Simulation summary

Calculations on LaMgPt₂Si₂ (lanthanum magnesium platinum silicide) (P3̄m1, #164) with DFT (r2SCAN) yield a resistivity times mean free path along worst axis of 23.0 ×10⁻¹⁶ Ω m². Calculations on C₉H₁₃N₃OSSn (P2₁, #4) with r2SCAN+rVV10 yield an electrons per atom (filled shells, Sn 5p) of 1.4, a band centre from the valence band top (filled shells, Sn 5p) of -2.88 eV, an electrons per atom (filled shells, C 2p) of 2.9, a band centre from the valence band top (filled shells, C 2p) of -4.48 eV, an electrons per atom (filled shells, O 2p) of 4.5 and a band centre from the valence band top (filled shells, O 2p) of -4.03 eV. Calculations on Gd4PdCd (F-43m) with DFT (r2SCAN) yield a mean Bader charge (Gd) of 0.87 e, a mean Bader charge (Pd) of -2.15 e and a mean Bader charge (Cd) of -1.33 e. Calculations on the Cr-Rh-Cu-Al compound CrRh₄CuAl₂ (P4/mmm, #123) with DFT (r2SCAN) yield a mean Bader basin volume (Cr) of 9.5 Å³, a mean Bader basin volume (Rh) of 18.6 Å³, a mean Bader basin volume (Cu) of 10.5 Å³ and a mean Bader basin volume (Al) of 5.5 Å³. Calculations on the Ba-Ca-Pt compound BaCaPt (P4/nmm, #129) with DFT (r2SCAN) (remark: metallic, and in good metals electrons carry most of the heat) yield a bulk over shear modulus of 3.19, a longitudinal sound speed of 2.79 km/s, a transverse sound speed of 1.31 km/s, a mean sound speed of 1.48 km/s, a Debye temperature of 140 K and a minimum lattice thermal conductivity of 0.30 W/(m K). Calculations on MgNi₂IrO₆ (magnesium nickel iridium oxide) (R3, #146) with r2SCAN+U yield a mean Bader charge (Mg) of 1.76 e, a mean Bader charge (Ni) of 1.36 e, a mean Bader charge (Ir) of 2.21 e and a mean Bader charge (O) of -1.12 e. Calculations on Sr₂CrO₄ (strontium chromium oxide) (P2₁/m, #11) with r2SCAN+U yield a formation energy of -2.7 eV/atom. Calculations on the Ta-Nb-Mn compound Ta₅NbMn₄ (P4/mmm, #123) with DFT (r2SCAN) (remark: metallic, and in good metals electrons carry most of the heat) yield a bulk over shear modulus of 2.25, a longitudinal sound speed of 5.27 km/s, a transverse sound speed of 2.78 km/s, a mean sound speed of 3.11 km/s, a Debye temperature of 376 K and a minimum lattice thermal conductivity of 0.99 W/(m K). Calculations on the Co-Ni-Pd compound CoNiPd₄ (Cmmm, #65) with DFT (r2SCAN) yield an absorption of a small sphere in water (400 to 700 nm) of 15 μm²/μm³ and an absorption of a small sphere in water (700 to 1350 nm) of 3.3 μm²/μm³. Calculations on PtY₆Se₂S₃ (C2/m, #12) with DFT (r2SCAN) yield an interband ε2 (3 eV) of 2.9 and an interband ε2 (5 eV) of 6.1. Calculations on AgAlTe₂ (silver aluminum telluride) (Pmn2₁, #31) with hybrid DFT (HSE06) yield a calculated least direct gap of 0.79 eV, a calculated band gap with spin-orbit coupling of 0.68 eV and a calculated least direct gap with spin-orbit coupling of 0.73 eV. When AgAlTe2 (chalcopyrite, I-42d) is measured, the band gap is 2.27 eV (300 K). When AgAlTe2 (I-42d) is measured, the band gap is 2.27 eV (300 K, room-temperature measurement quoted from Tell et al.). With r2SCAN+rVV10 shifted to the HSE06 gap, we obtain for C₅H₁₁NO₅S (P1̄, #2) a refractive index at long wavelengths of 1.58, an electronic permittivity of 2.51, a refractive index at 589 nm of 1.59, a birefringence at long wavelengths of 0.055, a birefringence at 589 nm of 0.056 and a Abbe number of 78. With DFT (r2SCAN), we obtain for Pr₄Se₃O₁₀F₆ (C2/c, #15) a distance to the next valence band of 0.00 eV. With DFT (r2SCAN), we obtain for La5PtZn2 (Pbam) a mean Bader charge (La) of 1.01 e, a mean Bader charge (Pt) of -2.24 e and a mean Bader charge (Zn) of -1.41 e. With DFT (r2SCAN), we obtain for Sr2NpPuN4 (P2/m) a volume of 17 Å³/atom. With hybrid DFT (HSE06), we obtain for Sn₃S₂I₂ (C2/m, #12) a calculated band gap of 1.4 eV.